Simulation summary

orthorhombic F (elemental fluorine) (Fmmm, orthorhombic), P = 6 GPa
functional: r2SCAN+D3(BJ)
V/N: 10.6 Å3/atom

cubic Ba₂MgSeO₆ (Fm3̄m, cubic), +2.4% isotropic strain within the (001) plane
functional: DFT-LDA
V/N: 12.5 Å3/atom

chalcopyrite cadmium germanium diphosphide (I4̄2d, tetragonal)
functional: r2SCAN-L
V/N: 22.7 Å3/atom
measured: volume 22.15 Å³/atom (diffraction)

tetragonal AgCuPS₄ (I4̄, tetragonal), -0.75% isotropic strain within the (001) plane
functional: r²SCAN
V/N: 21.5 Å3/atom

trigonal gallium bismuth sulfide Ga₂Bi₂S₅ (P3̄m1, trigonal)
functional: rev-vdW-DF2
V/N: 22.6 Å3/atom

monoclinic Ta₂Nb₇ intermetallic (C2/m, monoclinic), P = 6 GPa
functional: PET-OMAD-S (machine-learned potential)
V/N: 16.9 Å3/atom

orthorhombic ordered Sn₀.₅Si₀.₅O₂ (Cmmm, orthorhombic)
functional: WC
V/N: 10.0 Å3/atom

cubic MgHfNi₄ intermetallic (F4̄3m, cubic)
functional: optB86b-vdW
V/N: 13.0 Å3/atom

orthorhombic MnFe₃PtNi₃ intermetallic (Imm2, orthorhombic), +1% isotropic strain within the (001) plane
functional: r²SCAN
V/N: 12.3 Å3/atom

triclinic MnBiAsO₅ (P1̄, triclinic)
functional: HSE
V/N: 14.1 Å3/atom

cubic strontium titanium tin oxide Sr₂TiSnO₆ (Fm3̄m, cubic)
functional: GGA-PBEsol
V/N: 12.6 Å3/atom

orthorhombic MgLuCu₂ intermetallic (Cmcm, orthorhombic)
functional: GGA-PBEsol
V/N: 18.1 Å3/atom

B7N5P2 (R3m), -1.5% biaxial strain in the (11-20) plane
functional: r²SCAN
V/N: 7.3 Å3/atom

tetragonal yttrium scandium indium carbide YSc₂InC (P4/mmm, tetragonal)
functional: SevenNet-0 (machine-learned potential)
V/N: 20.6 Å3/atom

hexagonal platinum zinc silicide PtZn₂Si (P6₃/mmc, hexagonal)
functional: GGA-PBEsol
V/N: 14.9 Å3/atom

monoclinic tantalum selenide Ta₂Se₃ (P2₁/m, monoclinic), -3% isotropic strain within the (001) plane
functional: HSE
V/N: 19.2 Å3/atom